Computed values

* Hf1 O9 Pb3 Ti2 (Cmmm): r2SCAN (remark: doubtful) mean electron effective mass 0.78 m_e
* ordered GeSe0.75Te0.25 (P4mm): rev-vdW-DF2 (remark: without LO-TO splitting) highest zone-center phonon frequency 195 cm-1
* As1 B3 Sb2 (Imm2), +1.5% isotropic strain within the (001) plane: LDA mean electron effective mass 0.29 m_e
* C2 Fe1 N2 S2 (P-1), +0.8% isotropic strain within the (001) plane: rVV10 volume 15.8 Å³/atom; vs measured: unstrained C2 Fe1 N2 S2 (C2/m): volume 16.92 Å³/atom (10 K, diffraction)
* ordered Cd0.5Zn0.5O (P3m1), +0.5% isotropic strain within the (0001) plane: PBE (remark: doubtful: the gap is so narrow that the bands may be crossed or inverted) calculated band gap 0.04 eV
* C1 Si6 Sn1 (R3m), +1.5% isotropic strain within the (0001) plane: PW91 (remark: doubtful) density of states within about 0.2 eV of the Fermi level 0.082 states/eV per atom
* BaSrHfZrO6 (P2/m), at 6 GPa: LDA calculated band gap 3.29 eV
* CaAs2O6 (P-31m): PBE elastic constant C33 141.1 GPa, elastic constant C44 45.37 GPa, Poisson's ratio (Hill average) 0.269, longitudinal speed of sound in a polycrystal 6.758 km/s, transverse speed of sound in a polycrystal 3.797 km/s, elastic Debye temperature 549.4 K
* MoSi2C3 (Imm2): SevenNet-l3i5 (machine-learned potential) formation energy 0.16 eV/atom
* Cr2 Mn1 O4 (F-43m), +1% isotropic strain within the (001) plane: SevenNet-0 (machine-learned potential) energy relative to the unstrained cell 0.702 meV/atom, mean in-plane stress, positive in tension 0.989 GPa
* C2 Cd1 In1 Sc1 (P-4m2): PBE (remark: without LO-TO splitting) highest zone-center phonon frequency 440 cm-1
* Ge2SbGaTe5 (P3m1), +1.5% biaxial strain in the (0001) plane, other dimensions held: rev-vdW-DF2 mean distance to the nearest neighbour 2.947 Å, shortest distance from Te to its first shell of neighbours 2.804 Å, longest distance from Te to its first shell of neighbours 3.206 Å
* Bi2 Pb1 Te4 (I-4m2), P = 6 GPa: GFN1-xTB (tight binding) volume 30.1 Å³/atom
* orthorhombic BaI2, +4.5% isotropic strain within the (001) plane: MACE-MPA-0 (machine-learned potential) energy relative to the unstrained cell 13.35 meV/atom, mean in-plane stress, positive in tension 0.977 GPa
* Cr2 N2 Nb1 W1 (P4/nmm), P4/nmm ordered phase, 50% dissimilar pairs: PBEsol volume 10.7 Å³/atom
* Ni3Cu5 (P2/m), -1.5% biaxial strain in the (010) plane: SevenNet-0 (machine-learned potential) volume 11.3 Å³/atom
* Co1 O3 Zn1 (R-3), uniaxially strained by +1% along [0001]: LDA+U largest spin moment on one atom 0.590 μB
* Hf2 S2 Se1 Te1, 2D sheet, +0.5% in-plane biaxial strain: PBEsol mean electron effective mass 0.35 m_e
* anti-Ruddlesden-Popper Ca4P2O, +0.75% isotropic strain within the (110) plane: LDA (remark: without LO-TO splitting) highest zone-center phonon frequency 482 cm-1
* ordered Mg0.5Zn0.5O (P3m1), P3m1 ordered phase, 17% dissimilar pairs: PBEsol density 4.264 g/cm³, mean distance to the nearest neighbour 1.972 Å, lattice constant a 3.262 Å, lattice constant c 15.43 Å
* Mo1 Nb1 (Cmmm), P = 4 GPa: LDA volume 15.7 Å³/atom
* Al1 In2 N4 Sc1 (P-42m): MACE-MPA-0+D3(BJ) (machine-learned potential) elastic constant C44 69.88 GPa, Poisson's ratio (Hill average) 0.336, longitudinal speed of sound in a polycrystal 6.107 km/s, transverse speed of sound in a polycrystal 3.036 km/s, elastic Debye temperature 422.6 K
* Pb5SSe4 (R3m): PBEsol hole mass (harmonic mean over directions) 0.530 m_e
* Mg1 O2 Sn1 (P4/mmm): PBEsol density of states within about 0.2 eV of the Fermi level 0.089 states/eV per atom
* Ba1 Hf1 O6 Pb1 Zr1 (I-4): HSE06 calculated band gap 4.57 eV
* ordered Ga0.5Al0.5As (P-4m2): PBEsol (remark: doubtful) mean electronic relative permittivity 11.78, long-wavelength refractive index (mean over directions) 3.433
* Ga1 In2 N5 Sc2 (R3m), (0001) plane strained biaxially by +1.5%, remaining dimensions unchanged: LDA mean distance to the nearest neighbour 2.234 Å, shortest distance from In to its first shell of neighbours 2.302 Å, longest distance from In to its first shell of neighbours 2.323 Å
* In4Se3S (Cm): LDA hole mass (harmonic mean over directions) 0.118 m_e
* Fe1 Se1 Te1 (Pmn21): HSE06 calculated band gap 1.06 eV
* As4 I1 P1 (P4mm): optB88-vdW volume 24.9 Å³/atom
* Cd3 Ni3 S4 (Pm): PET-OMat-S (machine-learned potential) volume 20.3 Å³/atom
* Ni1 Pd2 Pt1 Si4 (Pm), -0.75% isotropic strain within the (001) plane: LDA volume 13.7 Å³/atom